First-principles data

DFT-r2SCAN predicts that iron trigallide [P4₂/mnm] (+1% isotropic strain within the (001) plane) has an a-axis lattice constant of 6.248 Å, a unit-cell edge length c of 6.420 Å, a mass per unit volume of 7.023 g cm⁻³, an average nearest-neighbour interatomic distance of 2.365 Å, a d_min(Fe–first shell) of 2.357 Å and a distance from Fe to its farthest first-shell neighbor of 2.775 Å. Experiment gives unstrained FeGa3 (P42/mnm) a = 6.26, c = 6.58 Å (diffraction).
PBE+U predicts that NbFeCaO₅ [Cc] has an a-axis lattice constant of 6.889 Å, a b-axis lattice constant of 9.231 Å, a unit-cell edge length c of 7.680 Å and a lattice angle β of the conventional cell of 115.1 °.